Computed values

tetragonal BaCu2O2 [I4_1/amd, tetragonal] by hybrid DFT (HSE06) => calculated band gap 2.60 eV
Li2PbGeS4 [I-42m] by r2SCAN+rVV10 => mean atomic volume 20.6 Å^3/atom
tetragonal La2Mn2GaGe3 [I-4m2, tetragonal] by DFT (PBE) => formation energy -0.56 eV per atom
monoclinic SrPbMoO5 [C2/m, monoclinic] by DFT (r2SCAN) => formation energy -2.31 eV per atom
cubic Tl2AgFeF6 [Fm-3m, cubic] by DFT (r2SCAN) => D_calc 7.05 g/cc, E_hull (compound itself excluded from the hull) -19 meV per atom, E_coh per atom 3.80 eV per atom
TlCu(SO4)(OH) [P21/m] by r2SCAN+rVV10 => D_calc 5.61 g/cc, E_hull (compound itself excluded from the hull) -4 meV per atom, E_coh per atom 4.16 eV per atom
monoclinic Ti2SeS5 [Pm, monoclinic] by hybrid DFT (HSE06) => net spin moment 0.00 Bohr magnetons per atom
rhombohedral SrPbVI6 [R3, rhombohedral] by DFT (PBE) => mean atomic volume 46.4 Å^3/atom
monoclinic Fe3VO6 [C2, monoclinic] by r2SCAN+U => net spin moment 0.20 Bohr magnetons per atom
monoclinic SrAlSiN3 [Cc, monoclinic] by PBE0 => electronic band gap at the PBE0 level 5.33 eV
orthorhombic Cs2MgSn [Cmcm, orthorhombic] by hybrid DFT (HSE06) => calculated band gap 0.69 eV
tetragonal RbTlSe2 [I-4m2, tetragonal] by hybrid DFT (HSE06) => calculated band gap 1.10 eV
cubic Cs2NaInCl6 (cesium sodium indium chloride) [Fm-3m, cubic] by r2SCAN+rVV10 => formation energy -2.05 eV per atom
triclinic YSc4Si3 [P1, triclinic] by DFT (PBE) => mean atomic volume 20.7 Å^3/atom
alpha-GeSe [Pnma] by r2SCAN+rVV10 => mean atomic volume 23.6 Å^3/atom; vs lab value: volume = 22.91 Å³/atom (diffraction)
orthorhombic Y3Ir2Pt2Ga4 [Immm, orthorhombic] by DFT (PBE) => mean atomic volume 19.1 Å^3/atom